Computed values

Compound, Space group, Method, Formation energy [eV atom⁻¹], experimental value
CuMnTiO4, Imma, r2SCAN+U, -2.19, -
cubic NaCu4Sb, #216, DFT-PBEsol, 0.00, -
triclinic Rb2Os2O9, #1, DFT-r2SCAN, -1.32, -
Zn2PtO4, Cmm2, DFT-HSE06, -1.10, -
cubic Li3AuO, #221, r2SCAN+rVV10, -1.25, -
monoclinic strontium iron tungstate, #14, DFT-r2SCAN, -2.67, -
rhombohedral SrTbIr4, #166, DFT-r2SCAN, -0.63, -
MnP-type iridium monosilicide, #62, DFT-r2SCAN, -0.73, "formation enthalpy -128 kJ/mol, or -0.661 eV/atom (298 K)"
orthorhombic TaPd3, #59, DFT-r2SCAN, -0.47, TaPd3 (I4/mmm): formation enthalpy -144.4 kJ/mol (direct synthesis calorimetry at 1473 K)
rhombohedral In16Ga15Ge2P31, #160, r2SCANh, -0.38, -
cubic Na3InN2, #206, SCAN, -0.03, -
trigonal ZrTi2C3, #164, DFT-r2SCAN, -0.93, -
triclinic Sr4GdSn11O16, #1, DFT-r2SCAN, -1.91, -
NaGeB3, Cmcm, r2SCAN+rVV10, -0.14, -
hexagonal W9Ru2PtC8, #187, DFT-r2SCAN, -0.11, -
monoclinic Os3As4S2, #14, DFT-r2SCAN, -0.25, -
Ba4Sc2Si2O11, R-3m, DFT-HSE06, -3.25, -
tetragonal AgBiF4, #141, DFT-r2SCAN, -2.13, -
triclinic sodium tetrasilicate, #2, r2SCAN+rVV10, -2.83, -
cubic Mg2Ti3Nb4N9, #225, DFT-r2SCAN, -1.44, -
triclinic HoWO4Br, #2, DFT-r2SCAN, -2.76, -
monoclinic Ti3WAl2Si6, #8, DFT-r2SCAN, -0.44, -
hexagonal Hf7Ta2C6Te3, #193, DFT-r2SCAN, -0.85, -
monoclinic ScNbFeAl3, #8, DFT-r2SCAN, -0.41, -
MgCdB, P-3m1, DFT-r2SCAN, -0.10, -
hexagonal Na2Li2Mg2Sn6B9N9Se16, #187, HSEsol, -1.00, -
monoclinic CaCe4N6, #12, DFT-r2SCAN, -1.44, -
trigonal Zn3Re4O17, #164, DFT-r2SCAN, -1.66, -
Cs2AuTl2In3Ga, Imm2, r2SCAN+rVV10, -0.19, -
rhombohedral In2TeSe2, #160, DFT-r2SCAN, -0.58, -
RuIr2Zn9, I4/mmm, DFT-r2SCAN, -0.24, -
TiAsTe4, Cm, vdW-DF-cx, -0.36, -